formula & space group & lab value & functional & remark & result \\
\hline
monoclinic cesium scandium telluride CsSc6Te8 & No. 10 & - & r2SCAN meta-GGA & the magnetic order is undecided & maximum local magnetic moment 0.15 Bohr magnetons; μ_0M_s 0.00 T; unsigned degree of spin polarisation at EF 0.00 %; E(lowest non-FM order) − E(FM) -4 meV per magnetic atom \\
triclinic Mn13(As3O6)4(OH)14 & No. 2 & - & r²SCAN+U+rVV10 & the magnetic order is undecided & maximum local magnetic moment 4.28 Bohr magnetons; μ_0M_s 0.06 T; E(lowest non-FM order) − E(FM) -4 meV per magnetic atom \\
tetragonal V-Mn-Ru compound V5Mn2Ru & No. 123 & - & r2SCAN meta-GGA & - & maximum local magnetic moment 2.26 Bohr magnetons; μ_0M_s 0.07 T; unsigned degree of spin polarisation at EF 45 % \\
monoclinic manganese oxide Mn5O8 & No. 12 & ordered moment 2.4 μB (for Mn, 9 K, neutron powder diffraction) & r2SCAN meta-GGA & - & maximum local magnetic moment 3.96 Bohr magnetons; μ_0M_s 0.00 T; E(lowest non-FM order) − E(FM) -42 meV per magnetic atom \\
monoclinic LiSr5GdMg5O12 & No. 4 & - & r2SCAN meta-GGA & the magnetic order is undecided & maximum local magnetic moment 6.87 Bohr magnetons; μ_0M_s 0.26 T; E(lowest non-FM order) − E(FM) 0.0 meV per magnetic atom \\
cubic SrLaCrGeO6 & No. 216 & - & r²SCAN+rVV10 & - & maximum local magnetic moment 2.34 Bohr magnetons; μ_0M_s 0.00 T; E(lowest non-FM order) − E(FM) -11 meV per magnetic atom \\
tetragonal technetium germanide Tc3Ge5 & No. 118 & - & r2SCAN meta-GGA & - & maximum local magnetic moment 0.56 Bohr magnetons; μ_0M_s 0.09 T; unsigned degree of spin polarisation at EF 78 %; E(lowest non-FM order) − E(FM) 6 meV per magnetic atom \\
LaScGe & Pnma & - & r2SCAN meta-GGA & - & maximum local magnetic moment 0.54 Bohr magnetons; μ_0M_s 0.28 T; unsigned degree of spin polarisation at EF 18 %; E(lowest non-FM order) − E(FM) 26 meV per magnetic atom \\
rhombohedral Mg3Ni4ScTi8O24 & No. 146 & - & r2SCAN meta-GGA & - & maximum local magnetic moment 1.58 Bohr magnetons; μ_0M_s 0.20 T; unsigned degree of spin polarisation at EF 100 %; E(lowest non-FM order) − E(FM) 6 meV per magnetic atom \\
rhombohedral lanthanum hafnium iridium oxide La4HfIr3O14 & No. 166 & - & r2SCAN meta-GGA & - & maximum local magnetic moment 0.44 Bohr magnetons; μ_0M_s 0.00 T; unsigned degree of spin polarisation at EF 0.00 %; E(lowest non-FM order) − E(FM) -6 meV per magnetic atom \\
monoclinic W-Mn-Ir compound W3MnIr4 & No. 10 & - & r2SCAN meta-GGA & - & maximum local magnetic moment 3.52 Bohr magnetons; μ_0M_s 0.00 T; unsigned degree of spin polarisation at EF 0.00 %; E(lowest non-FM order) − E(FM) -222 meV per magnetic atom \\
monoclinic calcium silver palladium fluoride Ca7Ag24PdF48 & No. 8 & - & r2SCAN meta-GGA & the magnetic order is undecided & maximum local magnetic moment 0.48 Bohr magnetons; μ_0M_s 0.07 T; unsigned degree of spin polarisation at EF 100 %; E(lowest non-FM order) − E(FM) 0.6 meV per magnetic atom \\
AgPd7O12 & P2/m & - & r2SCAN meta-GGA & the magnetic order is undecided & maximum local magnetic moment 0.19 Bohr magnetons; μ_0M_s 0.03 T; unsigned degree of spin polarisation at EF 23 %; E(lowest non-FM order) − E(FM) 0.0 meV per magnetic atom \\
rhombohedral lanthanum nickel bromide La4Ni13Br & No. 166 & - & r2SCAN meta-GGA & the magnetic order is undecided & maximum local magnetic moment 0.48 Bohr magnetons; μ_0M_s 0.09 T; unsigned degree of spin polarisation at EF 41 %; E(lowest non-FM order) − E(FM) 0.0 meV per magnetic atom \\
rhombohedral Co-Ni-Al compound Co3Ni2Al5 & No. 166 & - & r2SCAN meta-GGA & - & maximum local magnetic moment 1.05 Bohr magnetons; μ_0M_s 0.28 T; unsigned degree of spin polarisation at EF 40 %; E(lowest non-FM order) − E(FM) 31 meV per magnetic atom \\
Nb2Co21C6 & Fm-3m & - & DFT (PBEsol) & - & maximum local magnetic moment 1.53 Bohr magnetons; μ_0M_s 0.72 T; unsigned degree of spin polarisation at EF 34 %; E(lowest non-FM order) − E(FM) 30 meV per magnetic atom \\
Na2CaMn2GeV2O12 & I41/acd & - & r2SCAN meta-GGA & - & maximum local magnetic moment 3.24 Bohr magnetons; E(lowest non-FM order) − E(FM) -7.4 meV per magnetic atom \\
tetragonal iron zinc antimonide Fe5Zn3Sb & No. 87 & - & r2SCAN meta-GGA & - & maximum local magnetic moment 2.86 Bohr magnetons; μ_0M_s 1.20 T; unsigned degree of spin polarisation at EF 33 %; E(lowest non-FM order) − E(FM) 5 meV per magnetic atom \\
monoclinic manganese titanium oxide MnTi7O16 & No. 10 & - & r2SCAN meta-GGA & - & maximum local magnetic moment 2.49 Bohr magnetons; μ_0M_s 0.00 T; E(lowest non-FM order) − E(FM) -3 meV per magnetic atom \\
cubic Li-Co-Al compound LiCoAl2 & No. 225 & - & r2SCAN meta-GGA & - & maximum local magnetic moment 0.46 Bohr magnetons; μ_0M_s 0.00 T; unsigned degree of spin polarisation at EF 0.00 %; E(lowest non-FM order) − E(FM) -6 meV per magnetic atom \\
cubic Ta-Fe-Ru compound TaFeRu2 & No. 225 & - & r2SCAN meta-GGA & - & maximum local magnetic moment 3.48 Bohr magnetons; μ_0M_s 0.95 T; unsigned degree of spin polarisation at EF 18 %; E(lowest non-FM order) − E(FM) 167 meV per magnetic atom \\
triclinic lithium calcium magnesium fluoride LiCa7Mg16F48 & No. 1 & - & r2SCAN meta-GGA & the magnetic order is undecided & maximum local magnetic moment 0.47 Bohr magnetons \\
triclinic gadolinium copper zinc oxide Gd7Cu16ZnO32 & No. 1 & - & r²SCAN+U & the magnetic order is undecided & maximum local magnetic moment 6.89 Bohr magnetons; μ_0M_s 0.15 T; E(lowest non-FM order) − E(FM) -1 meV per magnetic atom \\
rhombohedral TiIBr & No. 160 & - & HSE06+D3 & the magnetic order is undecided & maximum local magnetic moment 1.57 Bohr magnetons; μ_0M_s 0.00 T; E(lowest non-FM order) − E(FM) -31 meV per magnetic atom \\
Co3Si & Fm-3m & - & revTPSS & - & maximum local magnetic moment 1.45 Bohr magnetons; μ_0M_s 1.01 T; unsigned degree of spin polarisation at EF 46 %; E(lowest non-FM order) − E(FM) 117 meV per magnetic atom \\
RbTl3Ca8CoTa9NbSbO39 & P1 & - & r2SCAN meta-GGA & the magnetic order is undecided & maximum local magnetic moment 2.75 Bohr magnetons; μ_0M_s 0.05 T; E(lowest non-FM order) − E(FM) 0.0 meV per magnetic atom \\
monoclinic Co-Ni-Pt compound Co2NiPt3 & No. 12 & - & r2SCAN meta-GGA & - & maximum local magnetic moment 2.20 Bohr magnetons; μ_0M_s 0.85 T; unsigned degree of spin polarisation at EF 45 %; E(lowest non-FM order) − E(FM) 39 meV per magnetic atom \\
Ba2MnCu2 & P3m1 & - & r²SCAN+rVV10 & the magnetic order is undecided & maximum local magnetic moment 3.92 Bohr magnetons; μ_0M_s 0.33 T; unsigned degree of spin polarisation at EF 51 %; E(lowest non-FM order) − E(FM) 0.5 meV per magnetic atom \\
rhombohedral uranium tantalum carbide UTaC2 & No. 166 & - & r2SCAN meta-GGA & - & maximum local magnetic moment 1.19 Bohr magnetons; μ_0M_s 0.00 T; unsigned degree of spin polarisation at EF 0.00 %; E(lowest non-FM order) − E(FM) -22 meV per magnetic atom \\
Ag5CrF8 & Pnnm & - & r2SCAN meta-GGA & the magnetic order is undecided & maximum local magnetic moment 2.41 Bohr magnetons; μ_0M_s 0.17 T; E(lowest non-FM order) − E(FM) 0.0 meV per magnetic atom \\
orthorhombic magnesium aluminum vanadium oxide MgAlVO4 & No. 74 & - & r2SCAN meta-GGA & the magnetic order is undecided & maximum local magnetic moment 1.52 Bohr magnetons; μ_0M_s 0.00 T; E(lowest non-FM order) − E(FM) -1 meV per magnetic atom \\
Fe2Co2GaBi & P-6 & - & r2SCAN meta-GGA & - & maximum local magnetic moment 2.85 Bohr magnetons; μ_0M_s 1.05 T; unsigned degree of spin polarisation at EF 9 %; E(lowest non-FM order) − E(FM) 31 meV per magnetic atom \\